According to DFT (r2SCAN), rock salt ScAs has a resistivity at 300 K of 17.4 μΩ cm. In experiments on it, the resistivity is 219 μΩ cm (powder, 300 K, four-lead).
At the DFT-PBEsol level, TaN in P-62m (+3% shear strain between [11-20] and [1-100]) shows a resistivity at 300 K of 11.0 μΩ cm. In the lab, unstrained TaN (ε, P-62m) shows a resistivity of 128 μΩ cm.
At the DFT-PBEsol level, rock salt TiN in Fm$\bar{3}$m, #225 (-0.5% biaxial strain in the (110) plane) shows a resistivity at 300 K of 13.8 μΩ cm. In experiments on unstrained TiN (NaCl type, Fm-3m), the resistivity is 22 μΩ cm.
According to DFT (r2SCAN), rock salt YS (+1% uniaxial strain along [110]) has a resistivity at 300 K of 26.2 μΩ cm.
According to DFT-PBEsol, rock salt ZrN in Fm$\bar{3}$m, #225 (+2.25% shear strain between [110] and [001]) has a resistivity at 300 K of 11.4 μΩ cm. Experiment gives unstrained ZrN (fcc, Fm-3m) a resistivity of 21 μΩ cm.
According to DFT-PBEsol, Ti2NbCN2 in I4/mmm has a resistivity at 300 K of 17.6 μΩ cm.
According to DFT (r2SCAN), palladium platinum germanide (PdPtGe) in I$\bar{4}$m2, #119 has a resistivity at 300 K of 6.1 μΩ cm.
At the DFT-PBEsol level, rock-salt LaS in Fm-3m (-0.8% biaxial strain in the (001) plane) shows a resistivity at 300 K of 13.7 μΩ cm. Experimentally, unstrained LaS (NaCl type, Fm-3m) has a resistivity of 30 μΩ cm.
According to DFT-PBEsol, the Li-Sn compound Li$_{5}$Sn$_{2}$ in R$\bar{3}$m, #166 has a resistivity at 300 K of 16.3 μΩ cm.
At the DFT-PBEsol level, rock salt TiC shows a resistivity at 300 K of 12.4 μΩ cm. In experiments on it, the resistivity is 52 μΩ cm.
According to DFT-PBEsol, the Nb-Co-Al compound NbCo$_{2}$Al in P4/mmm, #123 has a resistivity at 300 K of 21.1 μΩ cm.
According to DFT-PBEsol, γ-CuTi-type ZrAg (+2.4% uniaxial strain along [110]) has a resistivity at 300 K of 15.9 μΩ cm.
According to DFT-PBEsol, B2 TiRu in Pm-3m has a resistivity at 300 K of 5.1 μΩ cm.
At the DFT (r2SCAN) level, fcc Zr shows a resistivity at 300 K of 34.7 μΩ cm. In experiments on Zr (α hcp, P63/mmc), the resistivity is 40 μΩ cm.
According to DFT-PBEsol, calcium copper silicide (CaCu$_{2}$Si$_{2}$) in I4/mmm, #139 has a resistivity at 300 K of 8.4 μΩ cm.
According to DFT (r2SCAN), the Au-In compound AuIn$_{2}$ in Fm$\bar{3}$m, #225 (at 4 GPa) has a resistivity at 300 K of 6.1 μΩ cm. Measurements on AuIn2 (Fm-3m) at ambient pressure find a resistivity of 6.3 μΩ cm (273 K).
According to DFT-PBEsol, gamma-VH$_{2}$ has a resistivity at 300 K of 12.0 μΩ cm.
According to DFT-PBEsol, sudburyite (PdSb) has a resistivity at 300 K of 14.5 μΩ cm.
At the DFT-PBEsol level, face-centered cubic Pd (+2.25% biaxial strain in the (001) plane, other dimensions held) shows a resistivity at 300 K of 10.1 μΩ cm. Measurements on unstrained Pd (Fm-3m) find a resistivity of 10.7 μΩ cm (291 K, conductivity).
At the DFT (r2SCAN) level, Ti2AlC MAX phase in P63/mmc (at 15 GPa) shows a resistivity at 300 K of 9.2 μΩ cm. When Ti2AlC (P63/mmc) at ambient pressure is measured, the resistivity is 22.7 μΩ cm (ceramic).
According to DFT (r2SCAN), AlB2-type TiB$_{2}$ in P6/mmm, #191 has a resistivity at 300 K of 6.9 μΩ cm. In the lab, it shows a resistivity of 9 μΩ cm (298 K, probably sintered sample).
According to DFT-PBEsol, α′-Ag3In in Pm-3m (-1.5% biaxial strain in the (001) plane, other dimensions held) has a resistivity at 300 K of 4.5 μΩ cm.
According to DFT (r2SCAN), hexagonal MoP (-0.8% uniaxial strain along [0001]) has a resistivity at 300 K of 11.0 μΩ cm.
According to DFT-PBEsol, hexagonal NiTe has a resistivity at 300 K of 16.3 μΩ cm.